DFT results

Crystal	Symmetry	System	Functional	Remark	Result	experiment
Ba2N	R-3m	(11-20) surface, 9.8 Å film	optB86b-vdW	-	density of states within about 0.2 eV of the Fermi energy 0.442 states/eV per atom	-
Ir1 Mo6 Pt1	No. 200	Pt-site Ag (AgPt), 1 in 4	GGA-PBE	-	a-axis length 5.004 angstrom; avg. dopant–NN distance (12 neighbors) 2.811 angstrom; ΔV/V (per-atom volumes) 0.251 %	-
Ag2 Mg1 Na5 O4	No. 5	close pair	GGA-PBEsol	-	a-axis length 8.382 angstrom; unit-cell edge length b 10.87 angstrom; lattice parameter c 7.712 angstrom; d_min(Mg–Mg) 2.782 angstrom	-
chalcopyrite silver aluminum telluride	-	-	GGA-PBEsol	-	E_form -0.30 eV/atom	-
Cd2SeS	P-4m2	-	GGA-PBEsol	-	bulk elastic modulus 56 GPa	-
ordered Si₁.₅Ge₀.₅C	No. 5	(100) facet, 14.9 Å film	GGA-PBEsol	-	EA 4.98 eV	-
ordered In₀.₅Al₀.₅N	No. 160	-	DFT-LDA	-	computed electronic band gap 0.75 eV	In0.5Al0.5N (alloy, wurtzite, P63mc): optical gap = 2.56 eV (film, sputtered on sapphire, degenerate n-type 10^20-10^21 cm-3, Burstein-Moss shifted)
GaAlAsSb	P3m1	(11-20) surface, 8.3 Å film	HSE	-	computed Eg^dir 1.982 eV	-
gallium phosphate	No. 82	-	PBE0@PBE	-	computed electronic band gap 7.54 eV	GaPO4 (P3121): band gap = 7.1 eV
Co1 Ni1 Pd1	No. 156	(11-20) facet, 6.6 Å film	r²SCAN	doubtful: it includes the strain energy of another functional's geometry	surface energy 1.82 J/m2	-
Bi1 S2 Sb1 Se1	No. 160	-	rev-vdW-DF2	-	E_form -0.40 eV/atom	-
Hg4 S1 Se1 Te2	No. 6	-	SCAN	doubtful: it includes the strain energy of another functional's geometry	mixing enthalpy with respect to P3m1 Hg₂SeTe and P3m1 Hg₂STe -0.465 meV per atom	-
Al2 As3 Ga1	No. 119	-	PET-OMat-S (machine-learned potential)	-	V/N 23.6 Å^3/atom	-
As2 Si4 V3	No. 21	(001) facet, 6.4 Å film	GGA-PBEsol	-	surface energy 2.09 J/m2	-
In2SeS	-	sheet	GGA-PBEsol	doubtful	EA 4.57 eV	-
A15 Mo₃Ga	No. 223	-	GGA-PBE	-	density of states within about 0.4 eV of the Fermi energy 0.464 states/eV per atom	-
Ni1 Pd1 Si2	-	thin film exposing the (010) face, about 12 Å thick (on the ordered crystal's own axes), with Pt for the outermost Pd	GGA-PBEsol	-	WF 4.77 eV	-
SnS	Pnma	(010) surface, 4.0 Å film	PBE0@PBE	-	ionisation energy 5.94 eV	SnS (Pnma): ionisation energy = 4.71 eV (single crystal, 300 K, XPS)
rock-salt magnesium selenide	-	(001) facet, 10.9 Å film	GGA-PBEsol	-	EA 3.39 eV	-
Ge1 Si1 W1	No. 63	-	GGA-PBE	without LO-TO splitting	highest phonon wavenumber at q = 0 (without LO–TO splitting) 371 cm⁻¹	-
Ge5C	I-4m2	Ga substituting for C, 1 in 5	r²SCAN	-	substitution energy -2.97 eV	-
C6 Li1 Na5	No. 44	(010) facet, 18.2 Å film	r²SCAN	-	EA 1.27 eV	-
double perovskite strontium nickel tungstate	No. 87	(100) facet, 11.2 Å film	r²SCAN+rVV10	not the ground state	EA 4.19 eV	-
In1 O3 Sc1	No. 148	(0001) facet, 19.4 Å film	DFT-LDA	-	ionisation energy 6.53 eV	-
WN	-	(11-20) film, about 7 Å thick, with Ta for the outermost W	DFT-LDA	-	WF 4.67 eV	-
zinc indium sulfide	No. 141	-	GGA-PBEsol	-	a-axis length 7.488 angstrom; lattice parameter c 10.57 angstrom	-
alpha-quartz germanium dioxide	No. 152	(0001) facet, 5.6 Å film	DFT-LDA	-	ionisation energy 8.28 eV	-
Ag1 Mg2	No. 139	(001) facet, 20.2 Å film	GGA-PBEsol	-	WF 3.32 eV	-
ordered SnS₁.₅Se₀.₅	No. 26	ultrathin sheet, 1 layer	DFT-LDA	doubtful: it includes the strain energy of another functional's geometry	E_form -0.42 eV/atom	-
BiSb3Se6	Cm	sheet, 1 layer	DFT-LDA	-	computed Eg^dir 0.922 eV	-
CsRbAu2Se2	-	(010) film, about 11 Å thick (on the ordered crystal's own axes)	RPBE	-	EA 2.30 eV	-
Mo4 S3 Se4 Te1	No. 8	neutral Te on the Se site (TeSe) (site 4 of 4), 24-atom cell, from the pure elements	PET-MAD-S 1.6+D3(BJ) (machine-learned potential)	-	formation energy 0.74 eV	-